Calculations on Zn2Hg2SSeTe2 in Fmm2 with Stillinger-Weber (force field) yield a polycrystalline shear modulus in the Voigt-Reuss-Hill approximation of 21.33 GPa, a Young's modulus E in the Hill approximation of 57.42 GPa, a highest phonon frequency at q = 0 for the cell used in the calculation of 403.6 cm-1, a ΔE_mix vs. I-42m Hg4SSeTe2 and I-42m Zn4SSeTe2 of 6.001 meV per atom, a Hill-averaged Poisson ratio of 0.346 and a longitudinal sound speed in the polycrystalline material of 3.633 km/s. With GGA-PBEsol, we obtain for rhombohedral CsCO3 in R-3c, rhombohedral a polycrystalline shear modulus in the Voigt-Reuss-Hill approximation of 3.41 GPa, a Young's modulus E in the Hill approximation of 9.41 GPa, a C11 of 22.43 GPa, a C12 of 10.77 GPa, a C13 of 11.53 GPa and a C33 of 12.90 GPa. Calculations on orthorhombic zirconium platinum palladium silicide Zr2PtPdSi2 in Pmn2_1, orthorhombic with PET-OMAD-S (machine-learned potential) yield a polycrystalline shear modulus in the Voigt-Reuss-Hill approximation of 90.89 GPa, a Young's modulus E in the Hill approximation of 230.9 GPa, a Hill-averaged Poisson ratio of 0.270, a longitudinal sound speed in the polycrystalline material of 5.567 km/s, a polycrystalline transverse sound velocity of 3.123 km/s and a Debye temperature Θ_D from the average sound velocity of 410.3 K. With SevenNet-l3i5 (machine-learned potential), we obtain for tetragonal Cs-Sr-Mg-Bi compound Cs2SrMgBi2 in P-4m2, tetragonal a polycrystalline shear modulus in the Voigt-Reuss-Hill approximation of 2.88 GPa, a Young's modulus E in the Hill approximation of 7.89 GPa, a C11 of 17.97 GPa, a C12 of 7.77 GPa, a C13 of 7.02 GPa and a C33 of 12.74 GPa. With GGA-PBEsol, we obtain for tetragonal CdAg2GeSe4 in I-4, tetragonal a polycrystalline shear modulus in the Voigt-Reuss-Hill approximation of 14.69 GPa, a Young's modulus E in the Hill approximation of 40.53 GPa, a C11 of 68.87 GPa, a C12 of 50.02 GPa, a C13 of 50.08 GPa and a C33 of 66.03 GPa. With PET-OMat-S (machine-learned potential), we obtain for monoclinic Pd-Au-Sn compound Pd4AuSn in C2, monoclinic a polycrystalline shear modulus in the Voigt-Reuss-Hill approximation of 33.41 GPa, a Young's modulus E in the Hill approximation of 93.00 GPa, a highest phonon frequency at q = 0 for the cell used in the calculation of 176.2 cm-1, a Hill-averaged Poisson ratio of 0.392, a longitudinal sound speed in the polycrystalline material of 3.897 km/s and a polycrystalline transverse sound velocity of 1.643 km/s. With MACE-MPA-0 (machine-learned potential), we obtain for NaLiBe2As2 in P-3m1 a polycrystalline shear modulus in the Voigt-Reuss-Hill approximation of 36.91 GPa, a Young's modulus E in the Hill approximation of 90.43 GPa, a C11 of 156.7 GPa, a C12 of 40.99 GPa, a C13 of 23.74 GPa and a C33 of 60.51 GPa. Calculations on Na2HgSiSSe3 in Cm with GGA-PBEsol yield a polycrystalline shear modulus in the Voigt-Reuss-Hill approximation of 10.55 GPa, a Young's modulus E in the Hill approximation of 28.22 GPa, a Hill-averaged Poisson ratio of 0.338, a longitudinal sound speed in the polycrystalline material of 3.064 km/s and a polycrystalline transverse sound velocity of 1.516 km/s. With MACE-MPA-0 (machine-learned potential), we obtain for Ti3Ir in Immm a polycrystalline shear modulus in the Voigt-Reuss-Hill approximation of 64.79 GPa, a Young's modulus E in the Hill approximation of 171.7 GPa, a Hill-averaged Poisson ratio of 0.325, a longitudinal sound speed in the polycrystalline material of 5.304 km/s, a polycrystalline transverse sound velocity of 2.700 km/s and a Debye temperature Θ_D from the average sound velocity of 359.9 K. In the lab, Ti3Ir (Pm-3n) shows a Debye temperature of 238 K (calorimetric, specific heat). With GGA-PBEsol, we obtain for trigonal potassium barium bismuth iodide KBaBiI6 in P312, trigonal a polycrystalline shear modulus in the Voigt-Reuss-Hill approximation of 2.61 GPa, a Young's modulus E in the Hill approximation of 7.16 GPa, a C11 of 15.96 GPa, a C12 of 11.41 GPa and a C13 of 6.54 GPa. Calculations on tetragonal titanium ruthenium cobalt phosphide TiRuCoP2 in I-4m2, tetragonal with PET-OMat-S (machine-learned potential) yield a polycrystalline shear modulus in the Voigt-Reuss-Hill approximation of 32.87 GPa, a Young's modulus E in the Hill approximation of 93.24 GPa, a C11 of 281.5 GPa, a C12 of 133.3 GPa, a C13 of 138.8 GPa and a C33 of 329.6 GPa. With PET-MAD-S 1.6 (machine-learned potential), we obtain for trigonal SnGePb6 in P3m1, trigonal a polycrystalline shear modulus in the Voigt-Reuss-Hill approximation of 12.68 GPa, a Young's modulus E in the Hill approximation of 33.90 GPa, a C11 of 52.75 GPa, a C12 of 27.13 GPa, a C13 of 22.69 GPa and a C33 of 61.41 GPa. With MACE-MPA-0 (machine-learned potential), we obtain for RbLi2ScSb2 in P-3m1 a polycrystalline shear modulus in the Voigt-Reuss-Hill approximation of 19.16 GPa, a Young's modulus E in the Hill approximation of 45.72 GPa, a C11 of 68.64 GPa, a C12 of 18.83 GPa, a C13 of 7.75 GPa and a C33 of 34.25 GPa. Calculations on tetragonal Ti-Ag-In compound Ti2AgIn in P4/mmm, tetragonal with SevenNet-l3i5 (machine-learned potential) yield a polycrystalline shear modulus in the Voigt-Reuss-Hill approximation of 31.06 GPa, a Young's modulus E in the Hill approximation of 84.77 GPa, a C11 of 124.2 GPa, a C12 of 96.81 GPa, a C13 of 91.51 GPa and a C33 of 131.6 GPa. With MACE-MPA-0 (machine-learned potential), we obtain for monoclinic cadmium zinc oxide CdZn4O5 in C2/m, monoclinic a polycrystalline shear modulus in the Voigt-Reuss-Hill approximation of 52.17 GPa, a Young's modulus E in the Hill approximation of 140.7 GPa, a Hill-averaged Poisson ratio of 0.349, a longitudinal sound speed in the polycrystalline material of 5.687 km/s, a polycrystalline transverse sound velocity of 2.742 km/s and a Debye temperature Θ_D from the average sound velocity of 414.3 K. With PET-OMat-S (machine-learned potential), we obtain for Ba2Pt2RhAuB4 in C222 a polycrystalline shear modulus in the Voigt-Reuss-Hill approximation of 42.19 GPa, a Young's modulus E in the Hill approximation of 109.3 GPa, a Hill-averaged Poisson ratio of 0.295, a longitudinal sound speed in the polycrystalline material of 4.000 km/s, a polycrystalline transverse sound velocity of 2.156 km/s and a Debye temperature Θ_D from the average sound velocity of 271.2 K. With PET-MAD-S 1.6 (machine-learned potential), we obtain for rhombohedral Sr-Pd-Pt compound Sr2PdPt in R3m, rhombohedral a polycrystalline shear modulus in the Voigt-Reuss-Hill approximation of 12.45 GPa, a Young's modulus E in the Hill approximation of 32.91 GPa, a C11 of 77.39 GPa, a C12 of 49.37 GPa, a C13 of 11.23 GPa and a C33 of 30.21 GPa. With MACE-MPA-0 (machine-learned potential), we obtain for rhombohedral Hf-Ir-Al compound Hf2IrAl3 in R-3m, rhombohedral a polycrystalline shear modulus in the Voigt-Reuss-Hill approximation of 81.31 GPa, a Young's modulus E in the Hill approximation of 206.3 GPa, a C11 of 240.8 GPa, a C12 of 96.43 GPa, a C13 of 99.14 GPa and a C33 of 268.7 GPa. With PET-OMAD-S (machine-learned potential), we obtain for monoclinic Ga4In2SbP5 in Cm, monoclinic a polycrystalline shear modulus in the Voigt-Reuss-Hill approximation of 33.12 GPa, a Young's modulus E in the Hill approximation of 85.24 GPa, a highest phonon frequency at q = 0 for the cell used in the calculation of 363.5 cm-1, a ΔE_mix vs. Cmc21 InGa2P3 and Cmc21 InGa2Sb3 of 31.89 meV per atom, a Hill-averaged Poisson ratio of 0.287 and an empirically predicted hardness H_V of 5.001 GPa. With MACE-MPA-0 (machine-learned potential), we obtain for tetragonal Sc-Ta-Ga compound ScTa2Ga4 in I4/mmm, tetragonal a polycrystalline shear modulus in the Voigt-Reuss-Hill approximation of 60.15 GPa, a Young's modulus E in the Hill approximation of 155.3 GPa, a C11 of 186.8 GPa, a C12 of 106.5 GPa, a C13 of 76.71 GPa and a C33 of 219.7 GPa. Calculations on ZnGaSn in Fmmm with PET-OMat-S (machine-learned potential) (remark: doubtful: it relaxed to a cell whose proportions differ from the given one's by over 8%) yield a polycrystalline shear modulus in the Voigt-Reuss-Hill approximation of 7.30 GPa, a Young's modulus E in the Hill approximation of 20.95 GPa, a Hill-averaged Poisson ratio of 0.434, a longitudinal sound speed in the polycrystalline material of 3.084 km/s, a polycrystalline transverse sound velocity of 1.051 km/s and a Debye temperature Θ_D from the average sound velocity of 128.5 K. Calculations on Be2SnGeP4 in I-4 with GGA-PBEsol yield a polycrystalline shear modulus in the Voigt-Reuss-Hill approximation of 57.19 GPa, a Young's modulus E in the Hill approximation of 139.6 GPa, a C11 of 138.8 GPa, a C12 of 56.11 GPa and a C13 of 54.78 GPa. With GGA-PBEsol, we obtain for monoclinic Na2KH3F6 in C2/m, monoclinic a polycrystalline shear modulus in the Voigt-Reuss-Hill approximation of 9.02 GPa, a Young's modulus E in the Hill approximation of 24.50 GPa, a highest phonon frequency at q = 0 for the cell used in the calculation of 1649 cm-1, a ΔE_mix vs. R-3m KHF2 and R-3m NaHF2 of 5.817 meV per atom, a Hill-averaged Poisson ratio of 0.358 and a longitudinal sound speed in the polycrystalline material of 4.428 km/s. Calculations on tetragonal Ni-In compound NiIn2 in P4/mmm, tetragonal with SevenNet-0 (machine-learned potential) yield a polycrystalline shear modulus in the Voigt-Reuss-Hill approximation of 19.11 GPa, a Young's modulus E in the Hill approximation of 53.46 GPa, a C11 of 116.4 GPa, a C12 of 58.30 GPa, a C13 of 76.81 GPa and a C33 of 149.6 GPa. Calculations on tetragonal AlB4N5 in I-4m2, tetragonal with GGA-PBEsol yield a polycrystalline shear modulus in the Voigt-Reuss-Hill approximation of 268.8 GPa, a Young's modulus E in the Hill approximation of 636.0 GPa, a C11 of 775.5 GPa, a C12 of 36.63 GPa and a C13 of 176.4 GPa. Calculations on hexagonal Hf2N2S in P6_3/mmc, hexagonal with PET-MAD-S 1.6 (machine-learned potential) yield a polycrystalline shear modulus in the Voigt-Reuss-Hill approximation of 61.86 GPa, a Young's modulus E in the Hill approximation of 165.4 GPa, a C11 of 270.3 GPa, a C12 of 169.0 GPa, a C13 of 93.40 GPa and a C33 of 275.8 GPa. With MACE-MPA-0 (machine-learned potential), we obtain for tetragonal cobalt palladium copper nitride CoPdCu2N in P4/mmm, tetragonal a polycrystalline shear modulus in the Voigt-Reuss-Hill approximation of 54.32 GPa, a Young's modulus E in the Hill approximation of 144.5 GPa, a C11 of 208.4 GPa, a C12 of 78.10 GPa, a C13 of 116.8 GPa and a C33 of 266.1 GPa. Calculations on tetragonal Ti-Rh-Mn-Co compound Ti6Rh2Mn3Co in I4mm, tetragonal with MACE-MPA-0 (machine-learned potential) yield a polycrystalline shear modulus in the Voigt-Reuss-Hill approximation of 73.54 GPa, a Young's modulus E in the Hill approximation of 193.3 GPa, a highest phonon frequency at q = 0 for the cell used in the calculation of 289.9 cm-1, a ΔE_mix vs. P4/mmm Ti3RhCo2 and P4/mmm Ti3RhMn2 of -17.39 meV per atom, a Hill-averaged Poisson ratio of 0.314 and a longitudinal sound speed in the polycrystalline material of 6.118 km/s. With PET-OMat-S (machine-learned potential), we obtain for orthorhombic potassium sodium copper bromide KNaCu2Br4 in I222, orthorhombic a polycrystalline shear modulus in the Voigt-Reuss-Hill approximation of 3.19 GPa, a Young's modulus E in the Hill approximation of 8.62 GPa, a Hill-averaged Poisson ratio of 0.350, a longitudinal sound speed in the polycrystalline material of 2.022 km/s, a polycrystalline transverse sound velocity of 0.972 km/s and a Debye temperature Θ_D from the average sound velocity of 103.3 K. Calculations on trigonal cesium thallium zirconium fluoride CsTlZrF6 in P312, trigonal with PET-MAD-S 1.6 (machine-learned potential) yield a polycrystalline shear modulus in the Voigt-Reuss-Hill approximation of 6.12 GPa, a Young's modulus E in the Hill approximation of 16.26 GPa, a C11 of 39.40 GPa, a C12 of 28.38 GPa, a C13 of 11.27 GPa and a C33 of 10.35 GPa. With SevenNet-0 (machine-learned potential), we obtain for orthorhombic Pd4Ba4Te3Se in Imm2, orthorhombic a polycrystalline shear modulus in the Voigt-Reuss-Hill approximation of 17.37 GPa, a Young's modulus E in the Hill approximation of 47.08 GPa, a highest phonon frequency at q = 0 for the cell used in the calculation of 133.6 cm-1, a ΔE_mix vs. P63/mmc BaPdTe and P63/mmc BaPdSe of 4.470 meV per atom, a Hill-averaged Poisson ratio of 0.355 and a longitudinal sound speed in the polycrystalline material of 3.376 km/s. Calculations on tetragonal W-Mo-Pt compound W2MoPt in P4/mmm, tetragonal with PET-OMAD-S (machine-learned potential) yield a polycrystalline shear modulus in the Voigt-Reuss-Hill approximation of 111.1 GPa, a Young's modulus E in the Hill approximation of 296.9 GPa, a C11 of 378.0 GPa, a C12 of 249.9 GPa, a C13 of 274.1 GPa and a C33 of 377.5 GPa.